Simulation summary

Lu2TaNbO8 [Immm] by r2SCAN+rVV10 (remark: doubtful: it includes the strain energy of another functional's geometry) → energy of formation -3.4 eV/atom
PtCu2 [P-3m1] by DFT (PBEsol) → energy of formation -0.1 eV/atom
Zn2GeSiN4 [Pc], +2.4% uniaxial strain along [001] by DFT (PBEsol) → lattice constant a 5.091 Å, lattice constant b 6.280 Å, lattice constant c 5.466 Å, density 5.463 g/cm³, mean distance to the nearest neighbour 1.850 Å, shortest distance from Si to its first shell of neighbours 1.756 Å
CrNbF6 [I4/mmm], +3% biaxial strain in the (001) plane by PBE+U → largest spin moment on one atom 3.621 μB, energy relative to the unstrained cell 20.12 meV/atom, mean in-plane stress, positive in tension 5.579 GPa
Hf2ZrGeSi2N8 [C2], -1% uniaxial strain along [010] by HSE06@PBE → calculated smallest direct gap 3.065 eV
lithium metatantalate [Pnma] by DFT (PBE) → volume 11 Å³/atom; vs experiment: LiTaO3 (R3c): volume = 10.57 Å³/atom (293 K, diffraction)
cadmium indium selenide [I-42m], at 4.5 GPa by RPBE → calculated band gap 0.9 eV; vs experiment: CdIn2Se4 (α, P-42m) at ambient pressure: band gap = 1.55 eV (indirect, photoconductivity)
GaSiGe2 [P1], P1 order with 62% unlike pairs by PBE+D3(BJ) (remark: doubtful) → density of states within about 0.4 eV of the Fermi level 0.340 states/eV per atom
BaYAgCuO5 [P4mm], +1% biaxial strain in the (001) plane by SCAN → net moment 0.1 μB/atom
TaSiC2 [P3m1] by PET-OMAD-S (machine-learned potential) → lowest optical phonon at the zone centre (negative if imaginary) 130.3 cm⁻¹
thortveitite-type magnesium diarsenate [C2/m], +2% biaxial strain in the (001) plane by PBE0@PBE → calculated band gap 5.6 eV
YInGa2O6 [R3] by DFT (PBE) → mean electron mass 0.27 m_e
rocksalt lithium chloride, at 3 GPa by GW (G0W0@PBE) → calculated band gap 9.5 eV; vs experiment: LiCl (Fm-3m) at ambient pressure: band gap = 9.33 eV
Cd2SSe [P3m1], +0.75% biaxial strain in the (11-20) plane by PBE+D3(BJ) → mean electron mass 0.10 m_e
ScBaPI2 [P-6m2], at 6 GPa by rVV10 → volume 34 Å³/atom
HfSi2O6 [C222], -2.4% biaxial strain in the (100) plane, other dimensions held by DFT (PBE) → mean electron mass 0.56 m_e
AlNbAs2Cl2 [P2/m], at 8 GPa by r2SCAN+D3(BJ) (remark: doubtful: the k-mesh, or the interpolation on it, may be too coarse) → density of states within about 0.2 eV of the Fermi level 0.431 states/eV per atom
Hf2W [Fmmm] by DFT (PBEsol) → volume 19 Å³/atom
AuCu3-type YTl3 [Pm-3m] by DFT-LDA → bulk modulus 65 GPa
Hf5TiN6 [P-3m1] by r2SCAN+SOC (remark: doubtful: it includes the strain energy of another functional's geometry) → energy of formation -1.9 eV/atom
W2MoSi6 [C222], +2.4% biaxial strain in the (100) plane, other dimensions held by r2SCANh → calculated smallest direct gap 1.056 eV
PbSnAs2 [R3m] by PBE+D3(BJ) → energy of formation 0.1 eV/atom
chromous fluoride [P2_1/c], +2.4% biaxial strain in the (100) plane, other dimensions held by PBEsol+U → largest spin moment on one atom 3.130 μB; vs experiment: unstrained CrF2 (distorted rutile, P21/c): ordered moment = 3.96 μB (for Cr)
MnFe2CoB2 [Cm], +0.8% biaxial strain in the (001) plane by DFT (PBE) → lattice constant a 7.121 Å, lattice constant b 4.213 Å, lattice constant c 5.044 Å, density 7.654 g/cm³, mean distance to the nearest neighbour 2.137 Å, shortest distance from B to its first shell of neighbours 2.099 Å